Compound  Space group  Case  Method  Remark  Result  experiment
GaPtBa  P6₃/mmc  -  r2SCAN  doubtful  density of states within about 0.2 eV of the Fermi level 0.679 states/eV per atom  -
Na2YBiTeSe3  Pm  -  PET-MAD-S 1.6 (machine-learned potential)  -  transverse speed of sound in a polycrystal 2.045 km/s; elastic Debye temperature 222.3 K  -
TaZr2CN2  Imm2  -  PBEsol  -  longitudinal speed of sound in a polycrystal 7.313 km/s; transverse speed of sound in a polycrystal 4.254 km/s; elastic Debye temperature 621.4 K  -
SnCd₂Mg  P4/mmm  -  BEEF-vdW  without LO-TO splitting  highest zone-center phonon frequency 176 cm⁻¹  -
MoNbTaSi₆  P2  -  PBEsol  -  resistivity at 300 K 43.2 μΩ cm  -
WNb₂HfO₁₀  P4mm  -  r2SCAN  -  lowest optical phonon at the zone centre (negative if imaginary) -30.97 cm⁻¹  -
TaVB4  P6/mmm  -  PBEsol  -  calculated band gap 0.00 eV  -
GaZn₂CsSe₄  I222  -  TM  -  calculated band gap 1.87 eV  -
Zn₃Ca₂S₄Te  R3m  -  PBEsol  without LO-TO splitting  highest zone-center phonon frequency 359 cm⁻¹  -
Zn₆NbTi  P4/mmm  -  PET-OMat-S (machine-learned potential)  -  lowest optical phonon at the zone centre (negative if imaginary) 109.7 cm⁻¹  -
YRh2Sn  I4/mmm  +4.5% shear strain between [110] and [001]  r2SCAN  -  lowest optical phonon at the zone centre (negative if imaginary) 111.0 cm⁻¹  -
MoCoN₂  P6₃/mmc  -  r2SCAN  -  density 7.919 g/cm³; mean distance to the nearest neighbour 2.120 Å; lattice constant a 2.886 Å; lattice constant c 10.63 Å; mean distance from the Co site to its 6 nearest neighbours 2.155 Å  -
ordered Mg₀.₅Zn₀.₅O  P6̄m2  pressure: 8 GPa  TASK  -  calculated band gap 2.94 eV  Mg0.5Zn0.5O (alloy, P63mc): band gap 4.5 eV (film)
AgCuHgGeSe4  I-4  -  PET-OMAD-S (machine-learned potential)  -  bulk modulus 58 GPa  -
SnTiO₄  I4̄m2  -  PBEsol+U  -  volume 12.9 Å³ per atom  -
CdAuCsSe₂  Cmme  -0.75% (001) biaxial strain  PBEsol  -  lowest optical phonon at the zone centre (negative if imaginary) 31.53 cm⁻¹; mean electronic relative permittivity 6.066; long-wavelength refractive index (mean over directions) 2.463  -
Zr4Pd4LiAg3  Imm2  -  HSE06  -  density of states within about 0.4 eV of the Fermi level 0.339 states/eV per atom  -
Al₅Ta₃  Cmmm  -  PET-OMAD-S (machine-learned potential)  -  shear modulus (Hill average) 69.02 GPa; Young's modulus (Hill average) 177.9 GPa; Poisson's ratio (Hill average) 0.289; longitudinal speed of sound in a polycrystal 5.147 km/s; transverse speed of sound in a polycrystal 2.805 km/s; elastic Debye temperature 369.4 K  -
CdSrBaB₂O₆  Cm  -  r2SCAN+D3(BJ)  doubtful  hole mass (harmonic mean over directions) 1.417 m_e  -
lithium platinate  C2/m  uniaxially strained by +2.25% along [100]  PBEsol  -  energy relative to the unstrained cell 2.310 meV/atom; uniaxial stress, positive in tension 3.546 GPa  -
SrAuZnSi2  I-4m2  -  HSE12s  -  bulk modulus 81 GPa  -
Ag₂RbFrTe₂  P3̄m1  -  PET-MAD-S 1.6+D3(BJ) (machine-learned potential)  -  lowest optical phonon at the zone centre (negative if imaginary) 34.11 cm⁻¹  -
GaLuO₃  R32  -  PBEsol  -  volume 11.6 Å³ per atom  -
LuNbS4  C2/c  -  BEEF-vdW  doubtful: it includes the strain energy of another functional's geometry  formation energy -1.31 eV per atom  -
In₃Na₃SeS₅  P31m  pressure: 0.5 GPa  PET-OMAD-S (machine-learned potential)  -  lowest optical phonon at the zone centre (negative if imaginary) 79.92 cm⁻¹  -
RbKBaSrBr6  R3  -  WC  -  volume 40.8 Å³ per atom  -
Al₂NiRh  Cmmm  -  HSE06  doubtful: it relaxed to a cell whose proportions differ from the given one's by over 8%  calculated band gap 0.00 eV  -
ordered AlP₀.₄As₀.₆  Imm2  -  AM05  doubtful  mean electron effective mass 0.33 electron masses  -
Sr2Al3Ga5S14  P1  -  PBEsol  -  formation energy -1.07 eV per atom  -
Mg₄Na₂Cs₂SbAs₃  I4mm  ε_biax = -3.6% in the (001) plane, all other strains zero  PBEsol  without LO-TO splitting  highest zone-center phonon frequency 355 cm⁻¹  -
Ir₄As₄TeSe₃  R3  -  vdW-DF2  -  mean electron effective mass 0.30 electron masses  -
Be2SnGeAs4  I-4  +2% biaxial strain in the (001) plane  r2SCAN  -  lowest optical phonon at the zone centre (negative if imaginary) 93.76 cm⁻¹  -